DFT results

We ran GGA-PBE on an isolated sheet of TiSnSe$_4$ (under an in-plane biaxial strain of +4%) and found that its E$_{vac}$ − E$_F$ is 5.98 eV.
We ran GGA-PBE on tetragonal HfNi$_2$Si$_2$ (I4/mmm) (-1.6% biaxial strain parallel to (001)) and found that its lattice constant a is 3.692 Å, its unit-cell edge length c is 9.853 Å, its mass density is 8.704 g/cm³, its ⟨d$_{NN}$⟩ is 2.382 Å, its shortest Si–neighbor distance in the first coordination shell is 2.264 Å and its d$_{max}$ from Si to its first coordination shell is 2.306 Å.
When M'-type yttrium tantalate (+1.6% biaxial strain parallel to (001)) is calculated with GGA-PBE, the lattice constant a is 5.230 Å, the b-axis lattice constant is 5.628 Å, the unit-cell edge length c is 5.281 Å, the mass density is 7.175 g/cm³, the ⟨d$_{NN}$⟩ is 1.995 Å and the shortest O–neighbor distance in the first coordination shell is 1.893 Å. In experiments on YTaO4 (M' monoclinic, P2/c), a = 5.295, b = 5.46, c = 5.108 Å (300 K, P2/a setting, powder XRD, on the paper's own axes) and the density is 7.55 g/cm³ (lightly doped phosphor).
When polar orthorhombic hafnia (Pca2$_1$) is calculated with PET-OMat-S+D3(BJ) (machine-learned potential), the ΔE vs. fluorite phase is -52.22 meV/atom.
We ran GGA-PBEsol on cubic SiGe$_7$ (P$\bar{4}$3m) (remark: doubtful: the gap is so narrow that the bands may be crossed or inverted) and found that its calculated E$_g$ is 0.14 eV.
We ran DFT-LDA on orthorhombic LN (LiNbO$_3$) (Pna2$_1$) (remark: doubtful: it includes the strain energy of another functional's geometry) and found that its total energy with respect to the Pm$\bar{3}$m structure is -161.9 meV/atom.
When monoclinic TaWCSi (C2/m) (-1.2% biaxial strain parallel to (001)) is calculated with GGA-PBE, the mean density of states in a window of roughly ±0.2 eV centred on E$_F$ is 0.389 states/eV per atom.
We ran MACE-MPA-0 (machine-learned potential) on trigonal MgCd$_2$CuO$_4$ (P3m1) (remark: without LO-TO splitting) and found that its highest phonon wavenumber at q = 0 (without LO–TO splitting) is 532 1/cm.
When trigonal NbSiC$_2$ (P3m1) is calculated with r²SCAN, the mean density of states in a window of roughly ±0.2 eV centred on E$_F$ is 0.213 states/eV per atom.
When hexagonal Hf$_9$W$_4$S (P6$_3$/mmc) (+2% biaxial strain parallel to (0001)) is calculated with MACE-MPA-0 (machine-learned potential), the average volume per atom is 20.3 Å^3/atom.
We ran GGA-PBEsol on monoclinic KSrFe$_4$As$_4$ (C2/m) and found that its average volume per atom is 18.1 Å^3/atom.
We ran revPBE on ScNbSn4 (F222) (+1% biaxial strain in the (010) plane) and found that its average volume per atom is 23.3 Å^3/atom.